Crystal, Space group, System, Theory, Remark, Result, experiment
M-yttrium tantalate, -, -, PBEsol, -, lattice constant a 6.939 Å; lattice constant b 10.90 Å; lattice constant c 5.039 Å; density 7.652 g/cm³; mean distance to the nearest neighbour 1.961 Å; β of the conventional cell 130.5 °, "b = 10.922 Å (powder X-ray diffraction, on the paper's own axes); YTaO4 (phase not stated): density = 7.5 g/cm³ (Nb-activated phosphor)"
GeSiW, "Cmmm, #65", -, PBE, -, lattice constant a 4.654 Å; lattice constant b 8.075 Å; lattice constant c 4.649 Å; density 10.82 g/cm³; mean distance to the nearest neighbour 2.651 Å; shortest distance from Si to its first shell of neighbours 2.604 Å, -
AuHO2, "Pmn21, #31", under 10 GPa, r2SCAN, -, lattice constant a 3.547 Å; lattice constant b 4.171 Å; lattice constant c 5.080 Å; density 10.16 g/cm³; mean distance to the nearest neighbour 1.389 Å; shortest distance from Au to another atom 2.022 Å, -
AsPTa2, "Imm2, #44", -, PBE, -, lattice constant a 3.379 Å; lattice constant b 3.420 Å; lattice constant c 11.60 Å; density 11.59 g/cm³; mean distance to the nearest neighbour 2.560 Å; shortest distance from As to its first shell of neighbours 2.612 Å, -
HfSi2Zr, "P21/c, #14", +1.5% [001] uniaxial strain, PBEsol, -, lattice constant a 6.434 Å; lattice constant b 6.853 Å; lattice constant c 6.549 Å; density 7.913 g/cm³; mean distance to the nearest neighbour 2.571 Å; shortest distance from Hf to its first shell of neighbours 2.702 Å, -
Al3GaO6, "R3, #146", -1.5% equibiaxial strain in (11-20), PBEsol, -, lattice constant a 4.790 Å; lattice constant c 12.92 Å; density 4.727 g/cm³; mean distance to the nearest neighbour 1.856 Å; shortest distance from Al to its first shell of neighbours 1.846 Å; longest distance from Al to its first shell of neighbours 1.980 Å, -
silver copper sulfide, "Cmcm, #63", +3% equibiaxial strain in (001), PBE, -, lattice constant a 4.093 Å; lattice constant b 7.043 Å; lattice constant c 8.233 Å; density 5.695 g/cm³; mean distance to the nearest neighbour 2.364 Å; shortest distance from Cu to its first shell of neighbours 2.332 Å, "AgCuS (Cmcm): a = 4.06, b = 6.66, c = 7.99 Å (diffraction, on the paper's own axes); unstrained AgCuS (stromeyerite, Cmcm): density = 6.26 g/cm³ (calculated from X-ray cell)"
CHfNTi, "P4/mmm, #123", +1.5% equibiaxial strain in (001), PBE, -, lattice constant a 3.185 Å; lattice constant c 4.475 Å; density 9.233 g/cm³; mean distance to the nearest neighbour 2.237 Å; shortest distance from Ti to its first shell of neighbours 2.237 Å; longest distance from Ti to its first shell of neighbours 2.252 Å, -
LiLuO2, "I41/amd, #141", -, PBEsol, -, lattice constant a 4.310 Å; lattice constant c 9.884 Å; density 7.737 g/cm³; mean distance to the nearest neighbour 2.170 Å, "a = 4.37, c = 9.95 Å (tetragonal, α-LiFeO2 type, X-ray diffraction)"
zinc silicon nitride, "P21/c, #14", -1.5% equibiaxial strain in (001), PBE, -, lattice constant a 5.293 Å; lattice constant b 6.178 Å; lattice constant c 5.362 Å; density 4.606 g/cm³; mean distance to the nearest neighbour 1.811 Å; shortest distance from Zn to its first shell of neighbours 1.968 Å, -
AlFe9Ga2, "I4/mmm, #139", -, PBE, -, lattice constant a 4.165 Å; lattice constant c 16.73 Å; density 7.657 g/cm³; mean distance to the nearest neighbour 2.505 Å, -
Se2TaTe2W, "P3m1, #156", +1% equibiaxial strain in (0001), rev-vdW-DF2, -, lattice constant a 3.522 Å; lattice constant c 13.48 Å; density 8.917 g/cm³; mean distance to the nearest neighbour 2.651 Å; shortest distance from W to its first shell of neighbours 2.582 Å; longest distance from W to its first shell of neighbours 2.745 Å, -
A15 vanadium-gallium, -, -, PBEsol, -, lattice constant a 4.722 Å; density 7.019 g/cm³; mean distance to the nearest neighbour 2.431 Å; shortest distance from V to its first shell of neighbours 2.361 Å; longest distance from V to its first shell of neighbours 2.892 Å, "a = 4.816 Å (A15), density = 6.64 g/cm³ (x-ray lattice parameters)"
Ru2IrNiSi8, P2/m, -0.5% biaxial strain in the (001) plane, r2SCAN, -, lattice constant a 6.786 Å; lattice constant b 3.892 Å; lattice constant c 6.961 Å; density 6.486 g/cm³; mean distance to the nearest neighbour 2.372 Å; shortest distance from Si to its first shell of neighbours 2.326 Å, -
GeSi5, "P3m1, #156", +1% [0001] uniaxial strain, PBE, -, lattice constant a 3.892 Å; lattice constant c 19.25 Å; density 2.801 g/cm³; mean distance to the nearest neighbour 2.383 Å; shortest distance from Si to its first shell of neighbours 2.375 Å; longest distance from Si to its first shell of neighbours 2.439 Å, -
manganese orthotellurate, "R-3, #148", -, PBEsol, not the ground state, lattice constant a 8.825 Å; lattice constant c 10.69 Å; density 5.366 g/cm³; mean distance to the nearest neighbour 1.994 Å, "a = 8.875, c = 10.68 Å (Mg3TeO6 type, X-ray diffraction), density = 5.31 g/cm³ (Mg3TeO6 type, X-ray density)"